DFT results

Formula, Symmetry, System, Method, Remark, Result, experiment
thortveitite-type indium pyrosilicate, -, -, PW91, -, calculated smallest direct gap 2.708 eV, -
tungsten monophosphide, "P-6m2, no. 187", -, GGA-PBEsol, -, volume 14.3 Å³ per atom, WP (Pnma): volume = 14.39 Å³/atom (diffraction)
Sr2InNbO6, P4/mmm, -, GGA-PBEsol, doubtful: the gap is so narrow that the bands may be crossed or inverted, calculated band gap 0.14 eV, -
HfW₂MoN₄, "P-3m1, no. 164", "biaxial ε_∥ = +2.4%, (11-20) plane", r²SCAN, -, "density of states within about 0.2 eV of the Fermi level 0.362 states/eV per atom; energy relative to the unstrained cell 26.05 meV/atom; mean in-plane stress, positive in tension 16.36 GPa", -
WSe2, -, "sheet, +2% biaxial strain in its plane", GGA-PBE, -, ionization potential 5.19 eV, -
HfNb₇N₈, "Cmmm, no. 65", -, PET-OMAD-S (machine-learned potential), without LO-TO splitting, highest zone-center phonon frequency 635 cm⁻¹, -
W₃TaGeSi₇, "Imm2, no. 44", -, GGA-PBEsol, -, volume 13.8 Å³ per atom, -
Mg₃Sb₂As₂P₂, "Cmm2, no. 35", under uniaxial strain of +0.5% in the [010] direction, r²SCAN, -, volume 26.8 Å³ per atom, -
beta-TaNO, -, -, HSE06@PBE, -, calculated band gap 3.30 eV, "band gap = 2.4 eV (powder, diffuse reflectance)"
SbVSe₄, "P-6m2, no. 187", "biaxial ε_∥ = +2%, (0001) plane", PBE+D2, -, density of states within about 0.2 eV of the Fermi level 0.493 states/eV per atom; spin polarisation near the Fermi level -10.78 %; largest spin moment on one atom 0.960 μB, -
ordered Sc₀.₇₅Ga₀.₂₅N, "R-3m, no. 166", "biaxial ε_∥ = -1.2%, (0001) plane", MACE-MPA-0+D3(BJ) (machine-learned potential), -, volume 10.5 Å³ per atom, -
GaAl₂BSb₄, "Pmm2, no. 25", -, GW (G0W0@PBE), -, calculated band gap 0.56 eV, -
Fe2MnPd3Ni2, Pmmm, -, MACE-MPA-0 (machine-learned potential), not the ground state, volume 13.5 Å³ per atom, -
BaCaHf₂O₆, "P4/mmm, no. 123", -, LDA, -, formation energy -3.63 eV per atom, -
Ba₂TiPbO₆, "Fm-3m, no. 225", -, GGA-PBEsol, -, bulk modulus 147 GPa, -
MnFeAs, P4/nmm, -1.5% uniaxial strain along [110], GGA-PBE, -, lattice constant a 3.701 Å; lattice constant c 5.857 Å; density 7.689 g/cm³; mean distance to the nearest neighbour 2.396 Å; shortest distance from Mn to its first shell of neighbours 2.470 Å; longest distance from Mn to its first shell of neighbours 2.679 Å, "unstrained MnFeAs (P4/nmm): a = 3.743, c = 5.995 Å (diffraction)"
YAlN₂, "R-3m, no. 166", -, GGA-PBE, -, volume 11.6 Å³ per atom, -
Ni₇Al₂Ge₂, "P-6m2, no. 187", -, vdW-DF, -, density of states within about 0.4 eV of the Fermi level 0.556 states/eV per atom, -
CsCl-type ZnAu, -, -, r²SCAN, -, formation energy -0.22 eV per atom, formation enthalpy = -46.1 kJ/mol (298 K)
Ti₅Nb₂C₃N₄, "R3m, no. 160", pressurized to 8 GPa, GGA-PBE, -, change in volume -2.737 %, -
Lu2HgS4, Fd-3m, -, GGA-PBEsol, -, density 6.817 g/cm³; mean distance to the nearest neighbour 2.575 Å; lattice constant a 10.98 Å; mean distance from the Hg site to its 4 nearest neighbours 2.545 Å, -
α-gallium mononitride, -, under uniaxial strain of -0.5% in the [0001] direction, GGA-PBEsol, -, static dielectric constant 10.4, "unstrained GaN (wurtzite, P63mc): static permittivity = 9"
Na₂CoSnO₄, "C2/m, no. 12", "biaxial ε_∥ = +2%, (001) plane", r²SCAN, -, "largest spin moment on one atom 2.583 μB; energy relative to the unstrained cell 5.844 meV/atom; mean in-plane stress, positive in tension 3.993 GPa", -
ordered PtGe₀.₅Si₀.₅, "Pmc2₁, no. 26", -, MACE-MPA-0 (machine-learned potential), -, volume 16.0 Å³ per atom, -